| Formula | Space group | Case | Functional | Mean atomic volume [Å³ per atom] | experiment |
|---|---|---|---|---|---|
| monoclinic HgCuSbSe3 | Cc | - | r2SCAN+rVV10 | 24.3 | - |
| In2SbTe5 | P1 | - | r2SCAN+rVV10 | 35.0 | - |
| tetragonal Be3Ni6MnSi2 | P4/nmm | - | revTPSS | 9.9 | - |
| tetragonal Sn3In2Ni | I4cm | without spin polarization | r2SCAN+rVV10 | 24.2 | - |
| orthorhombic CaSrSi | Pnma | - | r2SCAN meta-GGA | 30.2 | volume = 30.63 Å³/atom (diffraction) |
| NiRh4Bi5 | P-6m2 | - | r2SCAN+rVV10 | 20.4 | - |
| CuHfTaTe5 | P21/m | - | r2SCAN+rVV10 | 28.0 | - |
| ZrNb2O5 | R-3 | - | r2SCAN meta-GGA | 13.6 | - |
| hexagonal Sc2FeYO6 | P6_3/mmc | - | r2SCAN+U | 15.3 | - |
| HfTa2W4 | R-3m | - | r2SCAN meta-GGA | 17.9 | - |
| YTi4N5 | P63/mmc | - | r2SCAN meta-GGA | 10.3 | - |
| monoclinic CrBi2SbS6 | P2_1/c | - | r2SCAN+rVV10 | 23.4 | - |
| triclinic TaAl2CaS6 | P-1 | - | r2SCAN meta-GGA | 21.4 | - |
| monoclinic Ga2BeMn9Ti6 | C2 | - | r2SCAN meta-GGA | 14.5 | - |
| monoclinic Nb2AlScTe6 | P2_1/c | - | r2SCAN+rVV10 | 27.7 | - |
| Zn4As2Se | P-4m2 | - | r2SCAN+rVV10 | 20.6 | - |